Computed values

When Ge$_4$SSe$_3$ (No. 25) (pressurized to 6 GPa) is calculated with rev-vdW-DF2, the distance from Ge to its farthest first-shell neighbor is 2.739 Å and the relative volume change is -12.26 %.

When GeSnC2 (R3m) is calculated with r2SCAN+rVV10, the mean density of states in a window of roughly ±0.2 eV centred on E$_F$ is 0.152 states/eV per atom and the average electron speed at the Fermi level is 3.993 10⁵ m/s.

When cesium lithium cobalt fluoride (Cs$_2$LiCoF$_6$) (No. 166) ((0001) in-plane biaxial strain of -1%) is calculated with DFT (PBEsol), the largest local spin magnetic moment μ$_{spin}$ is 2.968 Bohr magnetons, the E$_{strained}$ − E$_{unstrained}$ is 0.340 meV per atom and the mean in-plane stress σ$_∥$ (positive = tensile) is -0.827 GPa.

We ran DFT (PBE) on MnFe$_2$Co intermetallic (No. 12) and found that its minimum distance from Mn to its nearest neighbors is 2.436 Å and its distance from Mn to its farthest first-shell neighbor is 2.468 Å.

When WMoS$_2$Se$_2$ (No. 6) ((001) in-plane biaxial strain of +3%) is calculated with MACE-MPA-0+D3(BJ) (machine-learned potential), the E$_{strained}$ − E$_{unstrained}$ is 24.35 meV per atom and the mean in-plane stress σ$_∥$ (positive = tensile) is 6.538 GPa.

When α-SnCN2H5I3 (Amm2) (+3% uniaxial strain along [010], other dimensions held) is calculated with DFT (r2SCAN), the CBM effective mass is 0.20 mₑ.

We ran PBE+D3 on selenium (No. 152) ((0001) in-plane biaxial strain of -0.8%) and found that its volume is 25.1 Å^3/atom. In the lab, unstrained Se (P3221) shows a volume of 27.10 Å³/atom (diffraction).

We ran DFT-LDA on CaCH$_2$O$_3$Cl (No. 12) ((001) in-plane biaxial strain of -1%) (remark: doubtful) and found that its CBM effective mass is 3.17 mₑ.

When LaIn2Sn (P4/mmm) is calculated with DFT (PBEsol) (remark: doubtful: the k-mesh, or the interpolation on it, may be too coarse), the mean density of states in a window of roughly ±0.2 eV centred on E$_F$ is 0.649 states/eV per atom and the average electron speed at the Fermi level is 4.860 10⁵ m/s.

When scandium indium oxide (ScInO$_3$) (No. 194) ((10-10) in-plane biaxial strain of +3%) is calculated with PW91, the computed minimum direct band gap is 2.331 eV.

We ran optB88-vdW on PdNiZn$_2$ intermetallic (No. 47) and found that its mean density of states in a window of roughly ±0.2 eV centred on E$_F$ is 0.285 states/eV per atom and its average electron speed at the Fermi level is 7.907 10⁵ m/s.

When Rb2CrF6 (Fm-3m) (+2% biaxial strain in the (001) plane) is calculated with DFT (PBE) (remark: doubtful: the average over energy may be far from the value at the Fermi level itself, and can even change the other way), the mean density of states in a window of roughly ±0.2 eV centred on E$_F$ is 0.829 states/eV per atom.

When WAsBr (No. 187) is calculated with SevenNet-0 (machine-learned potential) (remark: doubtful: it includes the strain energy of another functional's geometry), the formation enthalpy is 0.00 eV atom⁻¹.

We ran SevenNet-0 (machine-learned potential) on silver hydrogen fluoride (No. 166) and found that its volume is 14.5 Å^3/atom.

We ran GW (G0W0@PBE) on stannic oxide (No. 137) and found that its computed minimum direct band gap is 1.962 eV. Experimentally, SnO2 (P42/mnm) has a band gap of 3.6 eV (bulk).

When α-Si3N4 (P31c) (-3% biaxial strain in the (0001) plane, other dimensions held) is calculated with HSE06@PBE, the computed band gap E$_g$ is 6.50 eV. Measurements on unstrained Si3N4 (P31c) find an optical gap of 5.6 eV (powder, diffuse reflectance edge).